Computed values

According to HSE06+D3(BJ), Al7PAs6 in R3m (+2% biaxial strain in the (0001) plane) has a calculated band gap of 2.0 eV. According to r2SCAN meta-GGA, Cd2Hg2ZnSe5 in I-4m2 has an average volume per atom of 28 Å³/atom. Experiment gives Fe2GeO4 (Fd-3m) an ordered moment of 4.05 μB (for Fe, the largest amplitude of a modulated moment, at 1.8 K, by neutron diffraction, on a powder). According to GGA-PBEsol, Fe$_{2}$GeO$_{4}$ in No. 227 (-2% biaxial strain in the (111) plane) has a density of states N(E) averaged over approximately E$_{F}$ ± 0.4 eV of 0.447 states/eV per atom, a spin polarization near the Fermi level of -98.93 %, a maximum atom-resolved spin moment of 3.604 μ_B, an energy relative to the unstrained structure of 5.725 meV/atom and an average of the two in-plane principal stresses (tension taken as positive) of -4.414 GPa. According to MACE-MPA-0 (machine-learned potential), Ag$_{2}$O$_{2}$Sr in No. 164 has an elastic stiffness coefficient c$_{44}$ of 36.94 GPa, a Poisson's ratio (Hill) of 0.337, a polycrystalline longitudinal sound velocity of 4.265 km s⁻¹, a speed of sound (shear waves, polycrystal) of 2.117 km s⁻¹ and an elastic-constant Debye temperature T$_{D}$ of 277.4 K. As measured, S (C2/c) at ambient pressure has a volume of 24.55 Å³/atom (163 K, diffraction). At the rev-vdW-DF2 level, S in No. 15 (at 6 GPa) shows an average volume per atom of 19 Å³/atom. At the HSE06 hybrid DFT level, InSr in No. 166 (started as CuPt type) shows an average volume per atom of 37 Å³/atom. According to r2SCAN meta-GGA, CoMoNbRu in No. 216 (-2.4% uniaxial strain along [111]) (remark: doubtful) has an energy relative to the unstrained structure of 8.305 meV/atom and a σ$_{uniaxial}$ (tensile > 0) of -7.687 GPa. According to r2SCAN meta-GGA, CoCu$_{3}$Ti$_{4}$ in No. 107 has a formation energy of -0.1 eV/atom.